First-principles data

orthorhombic VCu$_3$Te$_2$S$_2$ (space group Cmm2)
functional: DFT-HSE06
theoretical least direct gap: 1.57 eV
theoretical band gap with spin-orbit coupling: 1.16 eV

CaBe2Ge2-type Ir2NdSi2
functional: DFT-r2SCAN
shear modulus: 73 GPa
Young's modulus: 193 GPa

tetragonal Sn$_5$Ni$_2$(105) (space group I4/mmm)
functional: DFT-r2SCAN
adsorption energy of H by r2SCAN: 0.03 eV

tetragonal BiAsO$_4$ (space group I4$_1$/amd)
functional: a fit to the RPA's screening (on r2SCAN's bands)
inverse range of the screening: 1.32 Å⁻¹

orthorhombic Zr$_8$Ga$_3$Ge$_{11}$BiTe (space group Amm2)
functional: DFT-r2SCAN
density: 7.30 g/cm³
energy above competing phases: 17 meV/atom
cohesive energy: 4.87 eV/atom
states at Fermi level: 0.29 per eV per atom

tetragonal SnSi$_9$ (space group I$\bar{4}$)
functional: DFT-HSE06
theoretical least direct gap: 1.74 eV
theoretical band gap with spin-orbit coupling: 1.07 eV

monoclinic Na$_3$BO$_3$ (space group P2$_1$/c)
functional: DFT-r2SCAN
electronic permittivity by r2SCAN: 2.34

tetragonal CuCa$_2$O$_2$Br$_2$ (space group P4/mnc)
functional: r2SCAN+U+rVV10
largest atomic moment: 0.59 μB
magnetisation: 0.00 T
lead of parallel spins over the best other order: -182 meV per magnetic atom

orthorhombic CrZr$_2$O$_{12}$As$_2$ (space group Pbcn), Cu interstitial defect (Cu$_{\mathrm{i}}$)
functional: DFT-r2SCAN
volume that one added Cu atom takes up: -5.9 Å³
change of the cell's net moment with one Cu atom added: 1 μB

tetragonal CrSr$_3$O$_5$ (space group P4/nmm)
functional: r2SCAN+U
largest atomic moment: 1.52 μB
magnetisation: 0.00 T
lead of parallel spins over the best other order: -0.7 meV per magnetic atom

rhombohedral Mn$_{15}$SrS$_{16}$ (space group R$\bar{3}$m)
functional: DFT-HSE06
formation energy: -1.2 eV/atom

orthorhombic PoO$_4$Te (space group Pca2$_1$)
functional: r2SCAN+rVV10
net magnetic moment: 0.0 μB/atom

triclinic TcSn$_7$GaAg$_{15}$Se$_8$S$_{16}$ (space group P1)
functional: r2SCAN+rVV10
net magnetic moment: 0.0 μB/atom

W3Mo3Re2Si16 (space group Pmmm)
functional: DFT-r2SCAN
bulk modulus: 230 GPa

orthorhombic Rh$_4$U$_3$P$_4$(013) (space group Immm)
functional: DFT-r2SCAN
work function: 4.0 eV

trigonal MnHgTeO$_6$(0001) (space group P$\bar{3}$1c)
functional: DFT-r2SCAN
adsorption energy of H2O on a metal or metalloid ion: -1.11 eV
adsorption energy of NH3 on a metal or metalloid ion: -1.62 eV
adsorption energy of H2O on a metal or metalloid ion less that of NH3: 0.51 eV

monoclinic Ge$_2$SeS (space group P2$_1$/m)
functional: r2SCAN+rVV10
volume: 22 Å³/atom

Bi3GaO6 (space group Cmc21), (130) surface
functional: DFT-r2SCAN
surface energy: 0.4 J/m2

tetragonal Cu$_2$Pd$_3$ (space group I4/mmm)
functional: DFT-r2SCAN
formation energy: -0.1 eV/atom

monoclinic GaO$_2$H$_2$Cl (space group P2$_1$/c)
functional: DFT-r2SCAN
formation energy: -1.4 eV/atom

Li2ZnSnTe4 (space group I-4)
functional: an optimally tuned hybrid with spin-orbit coupling
theoretical band gap: 2.0 eV

hexagonal Ru$_3$LaB$_2$(11$\bar{2}$1) (space group P6/mmm)
functional: DFT-r2SCAN
surface energy: 1.9 J/m2

CaNiSi2O6 (space group C2/c)
functional: DFT-r2SCAN
bulk modulus: 126 GPa
lab value: bulk modulus = 124 GPa (single crystal, single-crystal X-ray P-V data to 7.76 GPa)

β-NaFeO2-type CdGeN$_2$
functional: r2SCAN+rVV10
volume: 13 Å³/atom